Benchmark for C24H24I2S2Si2 (P-1)

### Volume
| source | value | notes |
|---|---|---|
| r2SCAN+rVV10 | 11.47 Å³/atom | calculated |
| measured | 12.04 Å³/atom | 293 K, diffraction |